DFT results

* Tl2InH3F6 in C2/m, No. 12: PET-MAD-S 1.6 (machine-learned potential) average volume per atom 19.1 Å³/atom
* Y3LuZr2P6 (yttrium lutetium zirconium phosphide) in Amm2, No. 38: PET-OMat-S (machine-learned potential) average volume per atom 20.9 Å³/atom
* Li7TaO6 (lithium tantalum oxide) in R3, No. 146, -2.4% biaxial strain in the (0001) plane: PET-OMat-S+D3(BJ) (machine-learned potential) average volume per atom 8.7 Å³/atom
* BaSr5O6 (barium strontium oxide) in P-62m, No. 189: DFT-LDA average volume per atom 16.6 Å³/atom
* SrB2PtO6 in R-3, No. 148, +1% biaxial strain in the (11-20) plane: PET-MAD-S 1.6 (machine-learned potential) average volume per atom 11.7 Å³/atom
* Ti4PAsBi2 in P2/m: r²SCAN average volume per atom 19.6 Å³/atom
* Ti3MoIr2 in Cmmm, +1% biaxial strain in the (001) plane: HISS average volume per atom 14.9 Å³/atom
* V2S5 in P21/m, -0.5% biaxial strain in the (001) plane: r2SCAN+rVV10 average volume per atom 20.1 Å³/atom
* HfSi5C4Ge2 in P3m1, No. 156: HSE average volume per atom 14.1 Å³/atom
* Ag2ZnBr4 (silver zinc bromide) in I-4, No. 82: DFT-LDA average volume per atom 26.1 Å³/atom
* Zn3SiGe2P6 in C2, No. 5: vdW-DF3-opt2 average volume per atom 19.6 Å³/atom
* CdZn3Se3Te in R3m, No. 160: HSE average volume per atom 26.0 Å³/atom
* SmBi2O4Cl in P4/mmm, No. 123: r²SCAN (remark: doubtful: the cell isn't fully relaxed) average volume per atom 17.1 Å³/atom [experimental value: volume 16.90 Å³/atom (diffraction)]
* Na2LaBiSe4 (sodium lanthanum bismuth selenide) in P2/m, No. 10: GGA-PBEsol average volume per atom 27.0 Å³/atom
* wurtzite-stannite Cu2ZnSiS4, +0.75% biaxial strain in the (001) plane: PET-MAD-S 1.6 (machine-learned potential) average volume per atom 18.1 Å³/atom [experimental value: unstrained Cu2ZnSiS4 (Pmn21): volume 18.26 Å³/atom (296 K, diffraction)]
* CuSbSn in P4/nmm: DFT-LDA average volume per atom 21.9 Å³/atom